According to DFT (LDA), ordered In0.5Ga0.5P0.5Sb0.5 in #156 (-2.4% biaxial strain in the (0001) plane) (remark: without LO-TO splitting) has an ω_max(Γ) of 348 1/cm.
At the DFT (r2SCAN) level, Al5InAs6 in #8 (remark: doubtful: it includes the strain energy of another functional's geometry) shows a formation enthalpy of -0.59 eV/atom.
At the DFT (LDA) level, SnSTe in #186 shows an average DOS within approximately ±0.2 eV of the Fermi level of 0.616 states/eV per atom.
According to HSE06@PBE, WSe3 (tungsten triselenide) in #127 (+1.5% biaxial strain in the (001) plane) has a theoretical E_gap of 0.96 eV.
According to WC, GaAl2NSb2 in P3m1 has an average DOS within approximately ±0.2 eV of the Fermi level of 0.207 states/eV per atom.
At the DFT-PBEsol level, PdPtNi6 in #123 shows a formation enthalpy of -0.02 eV/atom.
At the r2SCAN+rVV10 level, hexagonal Pd2Ge in P-62m (+3% biaxial strain in the (0001) plane) shows an average DOS within approximately ±0.2 eV of the Fermi level of 0.230 states/eV per atom.
At the DFT-PBEsol level, ordered CdSe0.5Te0.5 in #8 (+1% biaxial strain in the (001) plane) shows a length of lattice vector a of 23.31 Å, a b of 4.496 Å, a lattice constant c of 7.207 Å, a crystal density of 5.689 g cm⁻³, an average nearest-neighbour interatomic distance of 2.703 Å and a minimum first-shell distance around Te of 2.788 Å.
At the PBE+D2 level, rock-salt zirconium nitride in #225 shows an average DOS within approximately ±0.2 eV of the Fermi level of 0.337 states/eV per atom and an average vF of 10.09 10⁵ m/s.
At the PET-MAD-S 1.6 (machine-learned potential) level, CuPt-ordered Ga0.5Al0.5As in #160 (-1% biaxial strain in the (0001) plane) shows a total energy per atom referenced to zero strain of 2.131 meV per atom and an average in-plane stress (σxx + σyy)/2 (tensile > 0) of -1.545 GPa.
According to DFT-PBEsol, an atomically thin sheet of SnSSe has a softest optical mode frequency at q = 0 (negative if unstable) of 134.6 1/cm.
According to DFT-PBEsol, ordered ZnS0.75Se0.25 in #156 has a static k value of 9.2.
According to DFT-PBE, ZnV2O6 (zinc metavanadate) in #12 has an average distance from the Zn site to its 6 nearest neighbors of 2.161 Å.
At the DFT-PBEsol level, CsKSiF6 in F-43m (-0.75% uniaxial strain along [110]) shows a V/N of 17.3 Å^3/atom.
At the PBE+D3(BJ) level, ordered InSe0.25S0.75 in #6 shows a formation enthalpy of -0.61 eV/atom.
At the PET-OMat-S (machine-learned potential) level, ordered Hf0.5Ti0.5NbN2 in #10 shows a K0 of 278 GPa.
According to DFT-PBEsol, ScCu in #221 (on the lattice of ScAg) has an elastic constant C44 of 31.92 GPa, a ν_VRH of 0.239, an aggregate compressional wave velocity VP of 4.311 km s⁻¹, a transverse elastic wave velocity in the polycrystal of 2.523 km s⁻¹ and an elastic-constant Debye temperature TD of 310.3 K.
According to PW91, AuAg3Sn4 in #10 has an average DOS within approximately ±0.2 eV of the Fermi level of 0.382 states/eV per atom.
At the MACE-MPA-0 (machine-learned potential) level, Pt3Pd3Sb2 in #119 shows a V/N of 17.0 Å^3/atom.
At the DFT (r2SCAN) level, CaPb2 in P63/mmc shows a formation enthalpy of -0.40 eV/atom.
At the DFT (r2SCAN) level, MnNi2Au in #25 (remark: doubtful: it includes the strain energy of another functional's geometry) shows a formation enthalpy of -0.10 eV/atom.
At the DFT-PBEsol level, LaAgO2 in #166 shows a length of lattice vector a of 3.796 Å, a lattice constant c of 18.19 Å, a crystal density of 6.120 g cm⁻³, an average nearest-neighbour interatomic distance of 2.115 Å, a minimum first-shell distance around O of 2.015 Å and a maximum first-shell bond length around oxygen of 2.015 Å.
At the DFT-PBEsol level, Ga4N3P in #215 shows a HV (empirical estimate) of 12.10 GPa, an aggregate compressional wave velocity VP of 6.803 km s⁻¹, a transverse elastic wave velocity in the polycrystal of 3.825 km s⁻¹ and an elastic-constant Debye temperature TD of 534.3 K.
According to WC, ErCuSn in F-43m has an average DOS within approximately ±0.2 eV of the Fermi level of 6.020 states/eV per atom, an average vF of 0.358 10⁵ m/s, a spin polarization near the Fermi level of -94.76 % and a largest atomic spin magnetic moment of 2.555 μB.
At the DFT-PBEsol level, TaTiRu2 in #123 (-3% biaxial strain in the (100) plane) shows an average DOS within approximately ±0.2 eV of the Fermi level of 0.774 states/eV per atom, a total energy per atom referenced to zero strain of 25.46 meV per atom and an average in-plane stress (σxx + σyy)/2 (tensile > 0) of -8.162 GPa.
According to PBE+D3(BJ), AlBN2 in #187 (at 1 GPa) has a V/N of 11.7 Å^3/atom.
According to DFT-PBE, Cu3FeSi4 in #146 (at 2.5 GPa) has a length of lattice vector a of 6.712 Å, a lattice constant c of 7.546 Å, a crystal density of 6.073 g cm⁻³, an average nearest-neighbour interatomic distance of 2.408 Å, a minimum first-shell distance around Fe of 2.371 Å and a maximum first-shell bond length around iron of 2.837 Å.
Experiment gives Cs2AgInCl6 (Fm-3m) a volume of 28.68 Å³/atom (213 K, diffraction). At the PBE+D3(BJ) level, elpasolite cesium silver indium chloride shows a V/N of 29.3 Å^3/atom.
According to DFT-PBEsol, MoAl3 in #123 has an average DOS within approximately ±0.2 eV of the Fermi level of 0.565 states/eV per atom and an average vF of 5.487 10⁵ m/s.
At the PET-MAD-S 1.6 (machine-learned potential) level, δ-AuSn in #194 (+2% uniaxial strain along [11-20], other dimensions held) (remark: without LO-TO splitting) shows an ω_max(Γ) of 156 1/cm.
According to DFT (r2SCAN), TaPt3 in #59 (-3% biaxial strain in the (001) plane, other dimensions held) has an average nearest-neighbour interatomic distance of 2.700 Å, a minimum first-shell distance around Pt of 2.698 Å and a maximum first-shell bond length around platinum of 2.823 Å.
According to SevenNet-l3i5 (machine-learned potential), ordered Mg0.6Zn0.4O in #166 has a formation enthalpy of -2.14 eV/atom.